Calculated properties

Pd5PtCu2 [P4/nmm, tetragonal] was studied in r2SCAN, where its net spin moment equals 0.2 μ_B/atom.
Within r2SCAN, Cr2SiO4 [Fddd, orthorhombic] is found to have a net spin moment of 0.0 μ_B/atom.
AgNbSe2 [P6_3/mmc, hexagonal] was studied in r2SCAN, where its net spin moment equals 0.0 μ_B/atom.
Within PBEsol, LiNi4In [F-43m, cubic] is found to have a net spin moment of 0.0 μ_B/atom.
Within PBE, CrSb2 [Pnnm, orthorhombic] is found to have a net spin moment of 0.0 μ_B/atom. In the lab, CrSb2 (I4/mcm) shows a saturation moment per atom of 0.4 μB (saturation moment).
Within r2SCAN+rVV10, ZrSnS4 [P-3m1] is found to have a net spin moment of 0.0 μ_B/atom.
ThO2 [P4/nmm] was studied in HSE06, where its net spin moment equals 0.0 μ_B/atom.
Li2EuGeS4 [I-42m, tetragonal] was studied in r2SCAN+rVV10 (remark: the magnetic order is undecided), where its net spin moment equals 0.0 μ_B/atom.
elpasolite Rb2NaFeF6 was studied in r2SCAN+U, where its net spin moment equals 0.0 μ_B/atom.
Within r2SCAN, Rh2Al2Si [P-3m1, trigonal] is found to have a net spin moment of 0.0 μ_B/atom.
KCu2P [R-3m, rhombohedral] was studied in r2SCAN, where its net spin moment equals 0.0 μ_B/atom.
Within r2SCAN+rVV10, NaRuIF5 [P-1, triclinic] is found to have a net spin moment of 0.0 μ_B/atom.
CoF4 [P21/c] was studied in r2SCAN+U (remark: the magnetic order is undecided), where its net spin moment equals 0.6 μ_B/atom.
Within r2SCAN+U, BaCo2O3(CO3) [P1, triclinic] is found to have a net spin moment of 0.0 μ_B/atom.
Within r2SCAN+rVV10, Zr3Te3SeS [R-3m] is found to have a net spin moment of 0.0 μ_B/atom.
TlNO2 [Amm2] was studied in r2SCAN, where its net spin moment equals 0.0 μ_B/atom.